Simulation summary

Formula	Symmetry	System	Theory	Remark	Result	experiment
Ti3VSi4	Pmmm	under uniaxial strain of -2.4% in the [100] direction	GGA-PBE	-	calculated band gap Eg 0.00 eV	-
Na2SiO3	Cmc21	biaxially strained by -1% in the (010) plane	GGA-PBEsol	doubtful	mh* (harmonic average over directions) 3.161 m_e	-
BSbGaAl2As5	R3m	-	PET-OMat-S (machine-learned potential)	-	average volume per atom 23.4 Å^3/atom	-
LiAlSn2P4	I-4	-	PET-OMat-S (machine-learned potential)	without LO-TO splitting	highest phonon wavenumber at q = 0 (without LO–TO splitting) 443 1/cm	-
HfSn3O8	P2/m	biaxially strained by +1.2% in the (001) plane	GGA-PBEsol	-	average volume per atom 12.4 Å^3/atom	-
GdLaSiP9	P21/m	-	PBE+U	-	calculated band gap on the k-point mesh, which may exceed the true gap (0 if below 0.1 eV) 0.00 eV	-
PtTe2	-	two-dimensional (2D) nanosheet	PBE+SOC	doubtful	electron effective mass m* 0.21 m_e	-
CdI2-type HfS2	-	-	r²SCAN	-	calculated Eg^dir 2.155 eV	-
Na2PdC2	P-3m1	at 2.5 GPa	optB88-vdW	doubtful	mh* (harmonic average over directions) 0.782 m_e	-
HfTi6N7	C2/m	-	r²SCAN	-	average volume per atom 9.9 Å^3/atom	-
TaWMoP3	P-6m2	ordered, space group P-6m2, 14% unlike pairs	RPBE	doubtful: it includes the strain energy of another functional's geometry	E_form -0.60 eV per atom	-
B20-type MnGe	-	-	r²SCAN	doubtful: it includes the strain energy of another functional's geometry	E_form -0.05 eV per atom	-
GeTa3C3Sn	R3m	-	GGA-PBEsol	-	average volume per atom 16.0 Å^3/atom	-
β-ZrSi	Cmcm	-	MACE-MPA-0 (machine-learned potential)	-	average volume per atom 17.6 Å^3/atom	volume 17.49 Å³/atom (diffraction)
KLiAu2S2	Amm2	biaxially strained by -0.8% in the (001) plane	HSE06@PBE	-	calculated Eg^dir 3.014 eV	-
HfSi7C8	R3m	-	GFN1-xTB (tight binding)	doubtful	electron effective mass m* 3.62 m_e	-